Computed values

With GGA-PBEsol, we obtain for SnGeBi2Te5 (R3m) (remark: doubtful: the gap is so narrow that the bands may be crossed or inverted) a calculated band gap of 0.0 eV. Calculations on AgAuSn (I4/mmm) (+3% uniaxial strain along [110]) with r²SCAN yield a calculated band gap of 0.0 eV. With LDA, we obtain for Cd2 Hg1 S2 Se1 (No. 156) a calculated band gap of 0.0 eV. With vdW-DF-C09, we obtain for Cl6 Cs1 K1 Te1 (No. 216) (+4.5% (111) biaxial strain, out-of-plane dimension fixed) a calculated band gap of 2.3 eV. In the lab, unstrained BN (cubic, F-43m) shows a band gap of 6.0 eV (uncertainty 0.5 eV, X-ray emission spectra). With GW (G0W0@LDA), we obtain for boron nitride (No. 216) (ε_[111] = -1.5%, uniaxial) a calculated band gap of 6.3 eV. Measurements on Ga0.25Al0.75N (alloy, wurtzite, P63mc) find a band gap of 5.25 eV (film, 300 K, deep-UV photoluminescence). Calculations on ordered Ga0.25Al0.75N (No. 215) (under an applied pressure of 12 GPa) with HSE yield a calculated band gap of 4.7 eV. Calculations on N2 O1 Ti1 Zr1 (No. 9) (-3% (001) biaxial strain, out-of-plane dimension fixed) with HSE06+D3(BJ)-ATM yield a calculated band gap of 2.7 eV. Calculations on gold monoiodide (No. 138) (+3% equibiaxial strain in (001)) with PBE0 yield a calculated band gap of 2.9 eV. Calculations on a sheet of Al1 Fe1 P2 S6 (uniaxial strain of -1.2% parallel to the shortest primitive vector) with GGA-PBEsol (remark: doubtful: the gap is so narrow that the bands may be crossed or inverted) yield a calculated band gap of 0.1 eV. Calculations on Al1 Ga1 In2 O6 (No. 187) (ε_[0001] = -0.8%, uniaxial) with HSE06@PBE yield a calculated band gap of 3.2 eV. With GGA-PBEsol, we obtain for Co2 Ga1 Li1 O4 (No. 12) a calculated band gap of 0.0 eV. Calculations on Cr1 Mo1 O12 Te1 W1 (No. 75) with GGA-PBEsol yield a calculated band gap of 0.2 eV. When MoS1.5Se0.5 (alloy, P63/mmc) is measured, the optical gap is 1.79 eV (1 layer, photoluminescence). Calculations on ordered MoS1.5Se0.5 (No. 31) (+1.5% equibiaxial strain in (010)) with HSE06@PBE yield a calculated band gap of 1.1 eV. With HSE06@PBE, we obtain for beta-Ge3N4 (P63/m) a calculated band gap of 3.6 eV. Calculations on Ge1 Nb2 Si7 Ti6 (No. 47) with rSCAN yield a calculated band gap of 0.0 eV. With r²SCAN+rVV10, we obtain for Cs1 Fe1 S2 (No. 71) (+1.5% [010] uniaxial strain, lateral dimensions fixed) a calculated band gap of 1.4 eV. Calculations on K2 S6 W1 Zr1 (No. 123) with GGA-PBE yield a calculated band gap of 0.0 eV. Experiment gives CsH (Fm-3m) a band gap of 4.4 eV (at zero pressure). Calculations on rocksalt caesium hydride with GGA-PBEsol yield a calculated band gap of 2.1 eV. Calculations on TaWMo6 (Pm) (+1% biaxial strain in the (001) plane) with AM05 yield a calculated band gap of 0.0 eV. Calculations on Ca1 O6 Sn1 Zr2 (No. 123) (fixed PbSnZr2O6 cell) with GGA-PBE yield a calculated band gap of 2.7 eV. With optB88-vdW, we obtain for O6 Sn1 Sr2 Ti1 (No. 87) (+1.2% equibiaxial strain in (001)) a calculated band gap of 2.5 eV. When unstrained In2O3 (corundum (α), R-3c) is measured, the optical gap is 3.7 eV. With PBE+D3, we obtain for corundum-type indium sesquioxide (No. 167) (-0.8% equibiaxial strain in (0001)) a calculated band gap of 1.2 eV. Calculations on LiC (Immm) (-0.75% biaxial strain in the (100) plane) with GW (G0W0@PBEsol) yield a calculated band gap of 5.4 eV. With HSE06@PBE, we obtain for zinc metasilicate (No. 12) a calculated band gap of 5.1 eV.